Computed values

vanadium (Im-3m), P = 3 GPa / GGA-PBEsol / volume 12.8 A^3/atom [measured: V (Im-3m) at ambient pressure: volume 13.85 Å³/atom (300 K, diffraction)]
In2Ga5As7 (R3m), +2% (0001) biaxial strain, out-of-plane dimension fixed / GGA-PBE / mean nearest-neighbor separation 2.533 Å / distance from gallium to the closest atom in its first coordination shell 2.499 Å / maximum first-shell Ga–neighbour separation r_max 2.571 Å
palladium / SevenNet-0 (machine-learned potential) / G_H 44.51 GPa / isotropic Young's modulus in the Voigt–Reuss–Hill (VRH) scheme 122.5 GPa / elastic constant C11 192.3 GPa / elastic constant C12 150.1 GPa / elastic constant C44 72.93 GPa / Poisson's ratio ν_H in the Hill approximation 0.376 [measured: shear modulus 44.1 GPa (polycrystal, 293 K), Young's modulus 115 GPa (fcc, 293 K, static), C11 227.1 GPa (cubic, single crystal), C12 176 GPa (cubic, single crystal, 298 K, adiabatic), C44 71.7 GPa (single crystal), Poisson's ratio 0.39 (polycrystal, 295 K)]
Ge3Sn3N8 (R3) / PET-OMAD-S (machine-learned potential) / bulk modulus B_0 127 GPa
ruthenium, P = 4 GPa / GGA-PBEsol / volume 13.2 A^3/atom [measured: Ru (P63/mmc) at ambient pressure: volume 13.57 Å³/atom (diffraction)]
Pb2ZnH6 (I4/mmm) / PET-OMAD-S (machine-learned potential) / formation energy from the elements 0.34 eV atom⁻¹
CoHf2 (Fm-3m) / RPBE / formation energy from the elements -0.03 eV atom⁻¹
tungsten diselenide, ultrathin sheet / HSE06@PBE / calculated bandgap 2.06 eV
ScIn3N4 (P-43m) / GGA-PBEsol (remark: doubtful) / average electronic part of the relative permittivity 7.476 / long-wavelength index of refraction (isotropic average) 2.734
MgLa2TiO6 (P4/mmm) / GGA-PBEsol / volume 11.8 A^3/atom [measured: MgLa2TiO6 (P21/c): volume 12.10 Å³/atom (diffraction)]
RbLaSn2O6 (P4/mmm) / GGA-PBE / crystal density 6.580 g/cm³ / mean nearest-neighbor separation 2.222 Å / a-axis lattice constant 4.122 Å / lattice constant c 8.283 Å / mean bond length between the Sn site and its 6 nearest neighbours 2.081 Å
IrCu (P-6m2) / SevenNet-0 (machine-learned potential) / bulk modulus B_0 262 GPa
Ga4AsSb3 (Cmmm), fixed In4AsSb3 cell / GGA-PBE (remark: doubtful: the cell isn't fully relaxed) / calculated bandgap 0.00 eV [measured: unstrained GaAs0.25Sb0.75 (alloy, F-43m): band gap 0.68 eV (polycrystal, 300 K, optical)]
MnVN2 (R-3m) / GGA-PBE / volume 8.7 A^3/atom
HZO (Pc) / rSCAN / hole conductivity effective mass (directional harmonic mean) 1.944 mₑ
ScGe2SbTe5 (P3m1) / r2SCAN meta-GGA / hole conductivity effective mass (directional harmonic mean) 0.110 mₑ
MnZrO3 (R-3), -1.6% strain applied along the [1-100] axis / PET-OMat-S (machine-learned potential) / volume 12.6 A^3/atom
K6ZnTe4 (P63mc), -1% biaxial strain in the (0001) plane / HSE06@PBE / calculated bandgap 2.36 eV
ZrGeCl6 (P-31m) / rev-vdW-DF2 / CBM effective mass 2.36 mₑ
zirconium tetraiodide (C2/c), under biaxial strain of -0.75% in the (001) plane / PET-OMAD-S+D3(BJ) (machine-learned potential) / E_strain 0.452 meV per atom / ⟨σ_∥⟩ (tension positive) -0.296 GPa
Pd5CoSn2 (Pmm2), P = 2.5 GPa / BLYP / density of states at the Fermi level 0.624 states/eV per atom / spin polarisation in the vicinity of the Fermi level -40.70 % / largest local magnetic moment (spin contribution) 1.610 Bohr magnetons
Ba2F2ClI (P4mm), +1% strain applied along the [110] axis / GGA-PBEsol / lowest zone-centre optic mode frequency (negative when imaginary) 60.71 cm⁻¹ / average electronic part of the relative permittivity 3.358
cobalt manganite (Fd-3m) / WC (remark: not the ground state; doubtful: it includes the strain energy of another functional's geometry) / formation energy from the elements -1.56 eV atom⁻¹
LaAs (P63/mmc), started as wurtzite / GGA-PBEsol (remark: doubtful: the gap is so narrow that the bands may be crossed or inverted) / calculated minimum direct band gap 0.246 eV